Y2CN2O2 (space group P-3m1), on the lattice of Lu2CN2O2
functional: HSE06 hybrid DFT
calculated minimum direct band gap: 5.384 eV

double perovskite Ba2YSbO6
functional: HISS+SOC
calculated minimum direct band gap: 7.089 eV

Al4AsSb3 (space group Pmm2)
functional: GGA-PBEsol
calculated minimum direct band gap: 0.761 eV

ScAgTe2 (space group R3m)
functional: TPSSh
calculated minimum direct band gap: 1.617 eV

AlScN2 (space group C2/m), +3% (100) biaxial strain
functional: WC
calculated minimum direct band gap: 1.249 eV

ScGaAl2N4 (space group Pmm2), +3% (001) biaxial strain
functional: HSE06 hybrid DFT
calculated minimum direct band gap: 3.926 eV

ZrSe2Br2 (space group C2/m), -1.2% (001) biaxial strain
functional: HSE06+D3
calculated minimum direct band gap: 2.103 eV
E_strain: 2.308 meV per atom
average of the two in-plane principal stresses (tension taken as positive): -1.069 GPa

magnesium orthosilicate (space group Fd-3m), -1.2% (001) biaxial strain
functional: PBE0-1/3
calculated minimum direct band gap: 8.800 eV
experiment: unstrained Mg2SiO4 (forsterite, Pnma): band gap = 8.8 eV (298 K, approximate value)

TaBiO5 (space group C2/c)
functional: HSE06 hybrid DFT
calculated minimum direct band gap: 2.702 eV

Ag2ZnSnTe4 (space group I-4)
functional: evGW0@r2SCAN
calculated minimum direct band gap: 0.820 eV

Rh2O3(II)-type indium(III) oxide
functional: DD-r2SCANH
calculated minimum direct band gap: 3.307 eV
experiment: In2O3 (cubic bixbyite, Ia-3): band gap = 2.9 eV

BaGa2Se2Te2 (space group Cccm)
functional: rev-vdW-DF2
calculated minimum direct band gap: 1.077 eV

Cs4AuLiAs2 (space group C2/m)
functional: GW (G₀W₀@r2SCAN)
calculated minimum direct band gap: 1.934 eV

BaGeAs2O8 (space group C2/m), -1% biaxial strain in the (001) plane
functional: HSE06 hybrid DFT
calculated minimum direct band gap: 5.216 eV

silica (space group I-42d), uniaxial [110] strain of +3%, laterally clamped
functional: HISS
calculated minimum direct band gap: 8.358 eV
experiment: unstrained SiO2 (P42/mnm): optical gap = 8.75 eV (single crystal, 290 K, optical absorption threshold)

Mg3S2Se (space group R3m)
functional: DFT-LDA
calculated minimum direct band gap: 2.726 eV

AlBN2 (space group Pmn21), P = 8 GPa
functional: HSE06 hybrid DFT
calculated minimum direct band gap: 6.132 eV

In2Al2SbAs3 (space group P-4m2)
functional: LAK
calculated minimum direct band gap: 0.796 eV

BeCu2GeS4 (space group I-42m)
functional: HSE12
calculated minimum direct band gap: 2.245 eV

Ca2Y4SO7 (space group R3m), lattice fixed to that of Ca2In4SO7
functional: DSH
calculated minimum direct band gap: 5.842 eV

CsCaP (space group P-62m)
functional: CAM-B3LYP
remark: doubtful
calculated minimum direct band gap: 2.796 eV

Mg4SSe3 (space group Pm-3m)
functional: DSH
calculated minimum direct band gap: 3.086 eV

Hg2Zn3S2Te3 (space group Imm2), +2% [100] uniaxial strain
functional: HSE12+SOC
calculated minimum direct band gap: 0.879 eV
E_strain: 2.062 meV per atom
σ_uniaxial (tensile > 0): 1.205 GPa

Hg2SnGeP4 (space group I-4)
functional: GW (G₀W₀@HSE06)
calculated minimum direct band gap: 0.633 eV